DFT results

Experimentally, CdGa2O4 (Fd-3m) has a formation enthalpy of -324.1 kcal/mol (298 K). According to PBEsol, spinel CdGa2O4 (Fd-3m) has a formation energy of -1.7 eV atom⁻¹.
According to HSE06, TaOsRh2 (P4/mmm) has a formation energy of -0.6 eV atom⁻¹.
Measurements on unstrained K (Im-3m) find a plasma energy of 3.84 eV (300 K, extrapolated from infrared, Drude fit from infrared) and a plasma energy of 3.9 eV. Measurements on unstrained K (bcc, Im-3m) find a plasma energy of 3.72 eV (optical). At the PBEsol level, bcc K (-1% (001) biaxial strain) shows a D(E) averaged from about 0.2 eV below to about 0.2 eV above EF of 0.739 states/eV per atom, an avg. Fermi velocity vF of 8.283 10⁵ m/s, an unscreened plasma energy averaged over polarisation directions of 4.232 eV, an intraband plasma frequency ωp (E ∥ ab) of 4.235 eV, a c-axis Drude plasma frequency of 4.226 eV and a mean ρ0 × λ over crystal directions of 21.75 10⁻¹⁶ Ω m².
According to OFR2, TiNb2Mo (Fm-3m) has a D(E) averaged from about 0.2 eV below to about 0.2 eV above EF of 1.486 states/eV per atom and an avg. Fermi velocity vF of 4.430 10⁵ m/s.
According to r2SCAN, KSrAs (F-43m) (on the lattice of KSrP) has a ⟨dNN⟩ of 3.209 angstrom and a ⟨dNN⟩ (As site, 8-fold coordination) of 3.209 angstrom.
According to r2SCAN, V2H (I4_1/amd) has a D(E) averaged from about 0.4 eV below to about 0.4 eV above EF of 0.685 states/eV per atom.
According to HISS, Fr3Cs3H2F4 (C2/m) (remark: doubtful: it includes the strain energy of another functional's geometry) has a mixing enthalpy with respect to P-3m1 Fr3HF2 and P-3m1 Cs3HF2 of 1.466 meV per atom.
At the r2SCAN+rVV10 level, LiScSn2O6 (R3) (-2.4% uniaxial strain parallel to [0001]) shows a cell volume per atom of 11 Å³/atom.
According to PET-OMAD-S (machine-learned potential), HgMg2S2Se (R3m) (remark: without LO-TO splitting) has a top zone-centre optical mode of 330 cm-1.
At the MACE-MPA-0+D3(BJ) (machine-learned potential) level, CsRbCdBe2O4 (Cm) shows a frequency of the lowest Γ-point optical mode (negative values denote imaginary frequencies) of 52.43 cm-1.
According to WC, BaSnO2 (Pmmn) has a harmonic mean of the directional hole effective masses of 1.689 m_0.
At the r2SCAN level, Pd3PtSi8 (Pm-3m) shows a ρ_calc of 6.389 g/cm^3, a ⟨dNN⟩ of 2.497 angstrom, a lattice parameter a of 5.770 angstrom and a ⟨dNN⟩ (Pt site, 8-fold coordination) of 2.507 angstrom.
At the r2SCAN level, RbCsAg3AuSb2 (Cm) (remark: without LO-TO splitting) shows a top zone-centre optical mode of 240 cm-1.
At the PBEsol level, φ-AgIn2 (I4/mcm) (at 2 GPa) shows a D(E) averaged from about 0.2 eV below to about 0.2 eV above EF of 0.383 states/eV per atom.
According to r2SCAN, Y3Ru2Au (P4/mmm) (+3% uniaxial strain parallel to [100]) has a cell volume per atom of 21 Å³/atom.
According to PBEsol, LaInSe2 (Pmn2_1) has a formation energy of -1.4 eV atom⁻¹.
At the r2SCAN+rVV10 level, PbGe2SeTe2 (P3m1) shows a frequency of the lowest Γ-point optical mode (negative values denote imaginary frequencies) of 42.18 cm-1.
At the r2SCAN+D3(BJ) level, Zr3Cu4Ge2 (P-62m) shows a D(E) averaged from about 0.2 eV below to about 0.2 eV above EF of 0.338 states/eV per atom.
According to r2SCAN, GaAl2PAs2 (I-4m2) (-2% uniaxial strain parallel to [001]) (remark: without LO-TO splitting) has a top zone-centre optical mode of 422 cm-1.
According to r2SCAN+D3(BJ), AsH (Ama2) (remark: without LO-TO splitting) has a top zone-centre optical mode of 2171 cm-1.
Experiment gives MgGeN2 (Pna21) a band gap of 4.28 eV (film, optical transmittance). At the HSE06 level, MgGeN2 (I-42d) shows a calculated band gap of 4.1 eV.
According to r2SCAN, MnAgF6 (R-3) (on the lattice of ReAgF6) (remark: doubtful) has a frequency of the lowest Γ-point optical mode (negative values denote imaginary frequencies) of -244.9 cm-1.
According to HSE06, CuScBiCrO6 (Cm) has a cell volume per atom of 11 Å³/atom.
At the r2SCAN level, LaZrCo2Ga2 (P-3m1) (remark: without LO-TO splitting) shows a top zone-centre optical mode of 223 cm-1.
According to HSEsol, YScSi (P4/nmm) (remark: without LO-TO splitting) has a top zone-centre optical mode of 279 cm-1.
According to mBEEF, NbVMn2 (Fm-3m) has a D(E) averaged from about 0.2 eV below to about 0.2 eV above EF of 0.374 states/eV per atom.
At the GFN1-xTB (tight binding) level, PbGe7 (P3m1) shows a cell volume per atom of 26 Å³/atom.
At the PET-OMat-S+D3(BJ) (machine-learned potential) level, CsKS (F-43m) (remark: without LO-TO splitting) shows a top zone-centre optical mode of 146 cm-1.
At the PBEsol level, BaPt2As (I-42d) shows a formation energy of -0.7 eV atom⁻¹.
At the PBEsol level, CsRbK2BeAs2 (R3m) (remark: without LO-TO splitting) shows a top zone-centre optical mode of 774 cm-1.
At the HSE06 level, ε-TiO (under biaxial strain of -2.4% in the (10-10) plane, other dimensions fixed) shows a calculated band gap of 0.0 eV.
At the SCAN+rVV10 level, Mg2La2CuAgP4 (Cm) (remark: doubtful: it includes the strain energy of another functional's geometry) shows a formation energy of -1.0 eV atom⁻¹.